{"formula": "Sb2SSeTe", "case": "neutral antisite selenium on the sulfur sublattice (site 2 of 2) in a sheet, 20-atom cell", "xc": "GGA-PBEsol", "thickness d from the bottommost to the topmost atom [Å]": 7.008, "mean radial displacement of the defect's first coordination shell (positive outward) [Å]": 0.057, "largest atomic shift in the host crystal [Å]": 0.101}
{"formula": "Mn2Co3Al (010) surface", "sg": "Cmmm, No. 65", "case": "11.9 Å film", "xc": "GGA-PBEsol", "mean density of states in a window of roughly ±0.2 eV centred on E_F [states/eV per atom]": 0.766, "spin polarization ratio near the Fermi energy [%]": 24.19, "maximum atom-resolved spin moment [μB]": 3.007}
{"formula": "Hf5In2 (100) surface", "sg": "C2/m, No. 12", "case": "6.3 Å film", "xc": "HSE", "remark": "doubtful: it includes the strain energy of another functional's geometry", "surface formation energy [J/m2]": 1.86}
{"formula": "In5Al3P3As5", "sg": "Pm, No. 6", "case": "neutral antisite arsenic on the phosphorus sublattice (next to 4 In), 32-atom cell, from the pure elements", "xc": "GGA-PBEsol", "energy of formation [eV]": 0.14}
{"formula": "potassium dichromate(VI)", "sg": "C2/c, No. 15", "case": "neutral chromium vacancy, 44-atom cell, from the pure elements", "xc": "r²SCAN", "energy of formation [eV]": 14.14}
{"formula": "TaTi3C4", "sg": "Pm-3m", "xc": "rMS-RPBEl", "mean density of states in a window of roughly ±0.4 eV centred on E_F [states/eV per atom]": 0.243}
{"formula": "Cd2Zn2S3Se (11-20) surface", "sg": "R3m, No. 160", "case": "6.0 Å film", "xc": "r²SCAN", "valence band maximum below the vacuum level [eV]": 6.07}
{"formula": "Fe6Co5NiPt2", "sg": "Amm2, No. 38", "xc": "r²SCAN", "atomic volume [Å³ per atom]": 12.0}
{"formula": "Sr2NbO4", "sg": "I4/mmm", "xc": "r2SCAN+rVV10", "mean density of states in a window of roughly ±0.4 eV centred on E_F [states/eV per atom]": 0.355}
{"formula": "WAl5", "sg": "P6_322, No. 182", "xc": "SCAN", "mean density of states in a window of roughly ±0.4 eV centred on E_F [states/eV per atom]": 0.172}
{"formula": "Pt3Cu5", "sg": "Cmmm, No. 65", "case": "neutral antisite copper on the platinum sublattice (next to 10 Cu and 2 Pt), 32-atom cell, Pt-rich", "xc": "PET-OMAD-S (machine-learned potential)", "energy of formation [eV]": 0.33}
{"formula": "Ni2AuZn (100) surface", "sg": "Pmmn, No. 59", "case": "10.6 Å film", "xc": "r²SCAN", "E_vac − E_F [eV]": 5.00}
{"formula": "yttrium vanadate", "sg": "I4_1/amd, No. 141", "case": "germanium-for-oxygen substitution, 1 in 24", "xc": "EV93", "remark": "doubtful", "theoretical largest eigenvalue gap in the neighborhood of the Fermi level [eV]": 1.732, "experiment": "undoped YVO4 (zircon, I41/amd): band gap 3.8 eV (single crystal, optical absorption and reflectance)"}
{"formula": "HfTaV2Ge2", "sg": "Cmcm, No. 63", "xc": "GGA-PBEsol", "atomic volume [Å³ per atom]": 15.6}
{"formula": "Mg2NiO3 (11-20) surface", "sg": "P-3m1, No. 164", "case": "6.0 Å film", "xc": "r2SCAN+rVV10", "maximum atom-resolved spin moment [μB]": 1.636}
{"formula": "Ba4IrO6", "sg": "R-3c, No. 167", "case": "cesium-for-barium substitution (8-fold site), 1 in 16", "xc": "HSE", "theoretical largest eigenvalue gap in the neighborhood of the Fermi level [eV]": 1.186, "theoretical energy gap between occupied and unoccupied states [eV]": 0.086, "net magnetic moment of the simulation cell (spin only) [μB]": 5, "maximum atom-resolved spin moment [μB]": 0.794}